Simulation summary

formula, space group, system, theory, remark, result, observed
AlCu, "R-3m, rhombohedral", -, GGA-PBEsol, -, electronic density of states near the Fermi level (within about 0.2 eV) 0.328 states/eV per atom; avg. Fermi velocity v_F 9.272 10⁵ m/s, -
In2PBr, -, nanosheet, GGA-PBEsol, -, ionization potential (IP) 5.51 eV, -
BiVS4, P-6m2, "+2.4% uniaxial strain along [1-100], other dimensions held", PBE+D3(BJ), -, mean nearest-neighbor separation 2.573 Å; shortest S nearest-neighbour distance 2.429 Å; maximum distance from S to its first-shell neighbors 2.726 Å, -
Ti2CuAl, P4/mmm, on the lattice of Pt2CuAl, GGA-PBEsol, -, electronic density of states near the Fermi level (within about 0.2 eV) 1.135 states/eV per atom; avg. Fermi velocity v_F 2.366 10⁵ m/s, -
B27-titanium monoboride, -, under biaxial strain of +3% in the (100) plane, GGA-PBE, -, unit-cell parameter a 6.030 Å; b 3.143 Å; lattice constant c 4.705 Å; density 4.370 g/cc; mean nearest-neighbor separation 2.107 Å; shortest Ti nearest-neighbour distance 2.371 Å, "TiB (Pnma): a = 6.12, b = 3.06, c = 4.56 Å (diffraction, on the paper's own axes); unstrained TiB (Pnma): density = 4.57 g/cm³"
ferroelectric lithium niobate, -, Cc input geometry, GGA-PBEsol, -, "lowest zone-center optical phonon frequency (negative if imaginary) 148.4 cm⁻¹; relative permittivity ε_r (electronic contribution, averaged over directions) 5.483; orientationally averaged refractive index in the long-wavelength limit 2.342; birefringence Δn (n_e − n_o) -0.036", "electronic permittivity = 4.5 (single crystal, at 1060 nm, square of refractive index at 1.06 um), refractive index = 2.29 (at 633 nm, zero field), size of the birefringence = 0.09 (single crystal, at 589 nm)"
Cu6SeTe5, Cm, -, GGA-PBEsol, -, ΔE_f -0.01 eV per atom, -
wurtzite aluminum arsenide, -, +1.5% [1-100] uniaxial strain, LDA, -, calculated energy gap 1.49 eV, "unstrained AlAs (zincblende, F-43m): band gap = 2.13 eV (300 K)"
Al4P2AsSb, Cm, -, GFN1-xTB (tight binding), -, B_0 70 GPa, -
MgSnSSe, "R3m, rhombohedral", -, GGA-PBEsol, -, calculated lowest direct bandgap 0.562 eV, -
MnCoP2O7, "C2, monoclinic", -, r²SCAN, -, largest local spin magnetic moment μ_spin 4.590 μB, -
PbSe (lead selenide), "Fm-3m, cubic", using the PbS cell parameters, RPBE, -, v_L (polycrystal) 3.537 km/s; shear sound speed (polycrystalline) 1.916 km/s; Debye temperature from elastic wave velocities 209.7 K, "unstrained PbSe (Fm-3m): longitudinal speed of sound = 3200 m/s (300 K, ultrasonic pulse-echo), transverse speed of sound = 1750 m/s, or 1.75 km/s (300 K, ultrasonic pulse-echo); unstrained PbSe (rock salt, Fm-3m): Debye temperature = 153 K (ceramic, calorimetric, low-temperature heat capacity)"
rutile titanium dioxide, "P4_2/mnm, tetragonal", under biaxial strain of +1.5% in the (001) plane, LDA, -, calculated lowest direct bandgap 1.834 eV, "unstrained TiO2 (rutile, P42/mnm): smallest direct gap = 3.2 eV"
In3GaTe2Se2, "P3m1, trigonal", under biaxial strain of +1.6% in the (0001) plane, HSE06@PBE, doubtful: a single step from semilocal orbitals may not be sound here, calculated lowest direct bandgap 0.308 eV, -
Ga2SeS, "P3m1, trigonal", "ordered, space group P3m1, 17% unlike pairs", PBE+D3(BJ), -, density 4.506 g/cc; mean nearest-neighbor separation 2.417 Å; unit-cell parameter a 3.694 Å; lattice constant c 31.24 Å, -
NbWS4, "P-3m1, trigonal", under biaxial strain of -2.25% in the (0001) plane, PBE+D3(BJ), -, volume 17.3 Å³ per atom, -
InSb (indium antimonide), -, -0.5% [001] uniaxial strain, CHGNet 0.3.0 (machine-learned potential), -, elastic strain energy -0.004 meV atom⁻¹; uniaxial stress (tension positive) 0.009 GPa, -
pyrochlore bismuth ruthenate, -, under biaxial strain of -0.5% in the (110) plane, MACE-MPA-0+D3(BJ) (machine-learned potential), -, volume 12.6 Å³ per atom, -
HfNbTi2Si4, "Pmmm, orthorhombic", under 2.5 GPa, GGA-PBEsol, -, volume 14.9 Å³ per atom, -
LaYAlScO6, "R3, rhombohedral", -, PW91, -, ΔE_f -3.38 eV per atom, -
V4FeAl, "P4/mcc, tetragonal", -, GGA-PBE, -, largest local spin magnetic moment μ_spin 0.000 μB, -
infinite-layer SrCuO2, "P4/mmm, tetragonal", -, AM05, doubtful, electronic density of states near the Fermi level (within about 0.2 eV) 0.188 states/eV per atom, -
alpha-thallium, -, under 4.5 GPa, SevenNet-l3i5 (machine-learned potential), -, volume 27.5 Å³ per atom, "Tl (P63/mmc) at ambient pressure: volume = 28.04 Å³/atom (5 K, diffraction)"
FeCo4Ni3, "P-4m2, tetragonal", -, MEAM (force field), -, B_0 198 GPa, -
cubic perovskite yttrium orthoaluminate, -, -, GGA-PBEsol, -, unit-cell parameter a 3.676 Å; density 5.481 g/cc; mean nearest-neighbor separation 1.990 Å; shortest Al nearest-neighbor distance 1.838 Å, "YAlO3 (Pnma): density = 5.37 g/cm³ (298 K, Ce-activated)"
thenardite (sodium sulfate), "Fddd, orthorhombic", -, rSCAN, doubtful, hole effective mass m_h* harmonically averaged over directions 4.156 m_0, -
Ag2H2OS, "Pm, monoclinic", -, GGA-PBE, -, density 4.742 g/cc; mean nearest-neighbor separation 1.558 Å; unit-cell parameter a 4.464 Å; b 4.231 Å; lattice constant c 4.946 Å; β angle of the conventional unit cell 94.71 deg, -
SnGeO4, "Cmmm, orthorhombic", +0.5% [100] uniaxial strain, CHGNet 0.3.0 (machine-learned potential), without LO-TO splitting, top zone-centre optical mode 723 cm⁻¹, -
half-Heusler ScNiBi, "F-43m, cubic", under biaxial strain of -0.8% in the (001) plane, GGA-PBEsol, -, elastic strain energy 1.773 meV atom⁻¹; mean in-plane stress (negative in compression) -1.741 GPa, -
TiCrN2, "R-3m, rhombohedral", under 6 GPa, r2SCAN+rVV10, doubtful, electronic density of states near the Fermi level (within about 0.2 eV) 0.246 states/eV per atom; avg. Fermi velocity v_F 5.044 10⁵ m/s; spin polarisation in the vicinity of the Fermi level -75.37 %; largest local spin magnetic moment μ_spin 2.539 μB, -
In2SeS, -, sheet, optB88-vdW, -, hole effective mass m_h* harmonically averaged over directions 3.697 m_0, -
Ag3CdNiSe4, "P-43m, cubic", NSP calculation, RPBE, doubtful, total energy relative to the FM-initialised calculation 79.87 meV per Ni atom, -